[TPSS] AlCdInSe4, isolated sheet: computed smallest valence-to-conduction band gap at the same k-point = 0.658 eV
[r2SCAN] GST-124, isolated sheet: computed smallest valence-to-conduction band gap at the same k-point = 0.889 eV
[PBE0] CdZnTe2 (space group P3m1): computed smallest valence-to-conduction band gap at the same k-point = 2.122 eV
[HSE06@PBE] Ga6In2S3Se5 (space group P3m1), -1.6% axial strain in the [11-20] direction: computed smallest valence-to-conduction band gap at the same k-point = 1.615 eV
[LDA] GeN8Si5 (space group I-4): computed smallest valence-to-conduction band gap at the same k-point = 3.808 eV
[HSE06] Al2Ge2O5 (space group P-3m1), at the lattice parameters of Sc2Ge2O5: computed smallest valence-to-conduction band gap at the same k-point = 1.628 eV
[HSE06@PBE] CdMg3O6Zn2 (space group Pm), -2.4% axial strain in the [010] direction: computed smallest valence-to-conduction band gap at the same k-point = 2.744 eV
[HSE06@PBE] BaHf2O6Sr (space group P4/mmm): computed smallest valence-to-conduction band gap at the same k-point = 5.681 eV
[PBEsol] GeHfO8Zr2 (space group C222): computed smallest valence-to-conduction band gap at the same k-point = 3.743 eV
[HSE06] ScH2F (space group P4/mmm): computed smallest valence-to-conduction band gap at the same k-point = 3.758 eV
[PBE0@PBE] Al2BiLaO6 (space group I-42m): computed smallest valence-to-conduction band gap at the same k-point = 4.737 eV
[HSE06@PBE] antifluorite dipotassium telluride: computed smallest valence-to-conduction band gap at the same k-point = 2.844 eV
[r2SCAN] O4SiSn (space group Cmmm): computed smallest valence-to-conduction band gap at the same k-point = 2.951 eV
[GW (G0W0@PBE)] fluorite-type strontium dichloride (space group Fm-3m): computed smallest valence-to-conduction band gap at the same k-point = 7.897 eV [experiment: band gap = 7.5 eV]
[HSE06@PBE] Al4Te2SeS (space group P3m1), at 8 GPa: computed smallest valence-to-conduction band gap at the same k-point = 2.124 eV
[PBE+D3(BJ)] GeO6Si2 (space group C222), (010) in-plane biaxial strain of +1%: computed smallest valence-to-conduction band gap at the same k-point = 4.473 eV
[HSE06@PBE] CdZnCl2Br2 (space group Cm), +3% biaxial strain in the (100) plane, other dimensions held: computed smallest valence-to-conduction band gap at the same k-point = 4.258 eV
[LDA] Cs2PbZnBr6 (space group Pmm2): computed smallest valence-to-conduction band gap at the same k-point = 1.901 eV
[PBE0] BrNNa4 (space group P-6m2), at the lattice parameters of Na4NCl: computed smallest valence-to-conduction band gap at the same k-point = 0.653 eV
[PBE] cubic perovskite CsCaF3 (space group Pm-3m): computed smallest valence-to-conduction band gap at the same k-point = 6.945 eV
[mBJ] AlGa3In2N6 (space group P31m), -3% axial strain in the [1-100] direction: computed smallest valence-to-conduction band gap at the same k-point = 2.281 eV
[HSE06] Al3InN4 (space group P3m1): computed smallest valence-to-conduction band gap at the same k-point = 2.467 eV
[HSE06@PBE] LiNbO3 (space group C2/m): computed smallest valence-to-conduction band gap at the same k-point = 5.614 eV [experiment: LiNbO3 (R3c): smallest direct gap = 4.0 eV (single crystal, 298 K, direct transition)]
[B3LYP] diantimony pentaselenide (space group P21/c): computed smallest valence-to-conduction band gap at the same k-point = 2.086 eV
[r2SCANh] Al4As2PSb (space group Amm2): computed smallest valence-to-conduction band gap at the same k-point = 1.576 eV
[PBE] titanium(IV) oxide-II: computed smallest valence-to-conduction band gap at the same k-point = 2.727 eV [experiment: TiO2 (anatase, I41/amd): smallest direct gap = 3.5 eV]
[LAK] LaLuAl2O6 (space group P4/mmm): computed smallest valence-to-conduction band gap at the same k-point = 4.051 eV
[PBE+D3(BJ)] 14H-carborundum: computed smallest valence-to-conduction band gap at the same k-point = 2.910 eV [experiment: SiC (3C, F-43m): smallest direct gap = 6.0 eV (298 K)]
[HSE06] 2H-WSSe (space group P63mc), +3.6% shear strain between [0001] and [11-20]: computed smallest valence-to-conduction band gap at the same k-point = 2.230 eV [experiment: WSSe (alloy, P63/mmc): optical gap = 1.77 eV (1 layer, micro-photoluminescence peak)]
[PBE] WMo3O12 (space group Pm), +5.4% shear strain between [100] and [001]: computed smallest valence-to-conduction band gap at the same k-point = 2.309 eV
[HSE06@PBE] MoTe4W (space group P-6m2), external pressure of 3 GPa: computed smallest valence-to-conduction band gap at the same k-point = 1.521 eV
[PBE+D4] Cd3MgS6Zn2 (space group P3m1): computed smallest valence-to-conduction band gap at the same k-point = 1.371 eV